| Formula | Case | Theory | Mean atomic volume [A^3/atom] | experimental value |
|---|---|---|---|---|
| 2H-SiC | wurtzite-type initial configuration | DFT (PBE) | 10.6 | volume = 10.34 Å³/atom (diffraction) |